DFT results

ordered GaTe0.5Se0.5, nanosheet | HSE06 hybrid DFT | computed smallest direct gap 2.075 eV | mean in-plane Young's modulus of the sheet 69.96 N/m
Ag2GeS3 (space group Cc), +3% biaxial strain in the (001) plane | rMGGAC | computed smallest direct gap 1.179 eV; vs experimental value: unstrained Ag2GeS3 (Cmc21): smallest direct gap 2.13 eV (powder, UV-vis diffuse reflectance)
trigonal Mg2Al2Se5 (magnesium aluminum selenide) (space group P-3m1, no. 164), P = 1 GPa | HSE06+D3 | computed smallest direct gap 2.277 eV | hole mass (harmonic mean over directions) 0.648 m_e
trigonal GeC (space group P3m1, no. 156), P = 2 GPa | HSE06 hybrid DFT | computed smallest direct gap 4.345 eV
Ag4In4Se5S3 (space group P1), -1% biaxial strain in the (001) plane | evGW0@PBEsol | computed smallest direct gap 0.877 eV
cubic Sr2CoNbO6 (strontium cobalt niobium oxide) (space group Fm-3m, no. 225) | LDA (VWN) | computed smallest direct gap 0.530 eV
Ba2CaMoO6 (space group C2/m) | HSE06 hybrid DFT | computed smallest direct gap 3.645 eV
Cs2AgBiBr6 double perovskite | DFT (PBEsol) | computed smallest direct gap 2.223 eV; vs experimental value: Cs2AgBiBr6 (Fm-3m): smallest direct gap 2.5 eV (film, optical absorption)